According to N12-SX, scheelite-type YVO4 (No. 88) has a calculated min. direct gap of 4.410 eV. In experiments on YVO4 (I41/amd), the band gap is 3.7 eV (host lattice of activated phosphor). According to HSE06+D3(BJ), InGa7Se6S2 (P3m1) has a calculated min. direct gap of 1.810 eV. According to MN15-L, Pb3MgS2Se2 (No. 160) has a calculated min. direct gap of 0.850 eV. At the HSE06 level, BaAu2SnO2Se2 (C2) shows a calculated min. direct gap of 2.665 eV. According to HSE06, anatase-type TaNO (+0.75% isotropic strain within the (001) plane) has a calculated min. direct gap of 2.977 eV. Experiment gives unstrained TaNO (C2/m) a smallest direct gap of 2.59 eV (powder, optical). At the HSE06 level, CdGaSbTe (No. 160) (with the lattice vectors of HgGaSbTe) shows a calculated min. direct gap of 0.588 eV. According to r²SCAN+D3(BJ)-ATM, LuScB2O6 (No. 148) (with the lattice vectors of LuAlB2O6) has a calculated min. direct gap of 5.370 eV. According to PBEsol, SrGaScS4 (No. 125) (with the lattice vectors of SrGaAlS4) has a calculated min. direct gap of 2.736 eV.